First-principles data

With rVV10, we obtain for a 2D form of CaTlBr3 [No. 11] (2 layers) an electron affinity of 2.9 eV.
Calculations on a Mg substitutional on Hf in Hf2S (dihafnium sulfide) [No. 194] (1 in 16) with optPBE-vdW yield a density of states within about 0.4 eV of the Fermi level of 0.361 states/eV per atom.
With SCAN+rVV10, we obtain for BiInSb2Se6 [No. 8] a mean electron effective mass of 0.23 electron masses.
With LDA, we obtain for La2Sb [No. 62] (remark: doubtful: it includes the strain energy of another functional's geometry) a formation energy of -0.9 eV per atom. When La2Sb (I4/mmm) is measured, the formation enthalpy is -293.8 kJ/mol, or -1.015 eV/atom (300 K, direct-reaction isoperibol calorimetry).
With r2SCAN+D3(BJ), we obtain for a neutral Cd interstitial in CdAt2 [R-3m] (24-atom cell) a largest shift of a host atom of 0.301 Å.
Calculations on PtNiGe [No. 129] with AM05+SOC yield a density of states within about 0.4 eV of the Fermi level of 0.238 states/eV per atom.
With HSE06, we obtain for BaIrGa2 [No. 194] a calculated band gap of 0.0 eV.
Calculations on LaPt4Zn2Al [No. 166] with PET-MAD-S 1.6 (machine-learned potential) yield a lowest optical phonon at the zone centre (negative if imaginary) of 60.85 cm⁻¹.